Calculated properties

## BiSbTe₂I₂ (No. 6)
r2SCAN+D3(BJ) results
cell volume per atom: 37.5 Å³ per atom

## NaNbO3 (R3m)
r2SCAN results
cell volume per atom: 12.5 Å³ per atom
experiment: NaNbO3 (Pbcm): volume = 11.89 Å³/atom (diffraction)

## gallium aluminum antimonide (GaAlSb₂) (No. 156), +1% [0001] uniaxial strain
PBEsol results
cell volume per atom: 28.9 Å³ per atom

## aluminum ruthenium arsenide (AlRuAs) (No. 129)
r2SCAN+SOC results
cell volume per atom: 15.9 Å³ per atom

## SbAsO4 (I41/a)
LDA results
cell volume per atom: 12.0 Å³ per atom
experiment: SbAsO4 (P21/m): volume = 14.65 Å³/atom (diffraction)

## rock-salt PbSe, -3.6% [111] uniaxial strain
r2SCAN results
cell volume per atom: 29.1 Å³ per atom
experiment: unstrained PbSe (Fm-3m): volume = 28.71 Å³/atom (diffraction)

## CdHg2ZnTe4 (P-4m2), +2% biaxial strain in the (110) plane
r2SCAN results
cell volume per atom: 34.0 Å³ per atom

## GeTe₂ (No. 92)
OFR2 results
cell volume per atom: 32.9 Å³ per atom

## AlB3P2Sb2 (Cmm2)
LDA results
cell volume per atom: 16.4 Å³ per atom

## Hg₃SeTe₂ (No. 119), -1.5% [100] uniaxial strain
PBEsol results
cell volume per atom: 32.4 Å³ per atom

## Ba₂SiO₄ (No. 70)
MACE-MPA-0 (machine-learned potential) results
cell volume per atom: 18.2 Å³ per atom
experiment: Ba2SiO4 (Pnma): volume = 15.84 Å³/atom (diffraction)

## Cd₅ZnSe₄Te₂ (No. 156)
PET-OMat-S (machine-learned potential) results
cell volume per atom: 30.9 Å³ per atom

## Si₅C (No. 44), external pressure of 4.5 GPa
PBEsol results
cell volume per atom: 15.6 Å³ per atom

## Rb₃TeF (No. 221)
LDA results
cell volume per atom: 30.7 Å³ per atom

## GeSi₅ (No. 44), -0.75% [010] uniaxial strain
PBEsol results
cell volume per atom: 20.4 Å³ per atom

## indium gallium aluminum selenide (In₂GaAlSe₄) (No. 5), (001) biaxial strain, ε = +3%
LDA results
cell volume per atom: 26.9 Å³ per atom

## Ag₂CuPSe₄ (No. 82)
PET-MAD-S 1.6 (machine-learned potential) results
cell volume per atom: 23.4 Å³ per atom

## intermetallic La₂Ti₄CoIr₃ (No. 38)
PBEsol results
cell volume per atom: 18.9 Å³ per atom

## hafnium lead germanide (Hf₄PbGe) (No. 97)
MACE-MPA-0 (machine-learned potential) results
cell volume per atom: 21.2 Å³ per atom

## Sn₂Ge₂SSe₃ (No. 160), -0.75% [11-20] uniaxial strain
MACE-MPA-0 (machine-learned potential) results
cell volume per atom: 25.2 Å³ per atom

## Sc3FeO (Pm-3m)
PET-OMat-S (machine-learned potential) results
cell volume per atom: 17.4 Å³ per atom

## CaCuZnAl (R3m)
PET-MAD-S 1.6 (machine-learned potential) results
cell volume per atom: 20.0 Å³ per atom

## GeSi₁₀C (No. 156), (11-20) biaxial strain, ε = +1.5%
GFN1-xTB (tight binding) results
cell volume per atom: 20.6 Å³ per atom

## C40 VSi₂, +2.4% [11-20] uniaxial strain
CHGNet 0.3.0 (machine-learned potential) results
cell volume per atom: 12.8 Å³ per atom
experiment: unstrained VSi2 (P6422): volume = 12.82 Å³/atom (diffraction)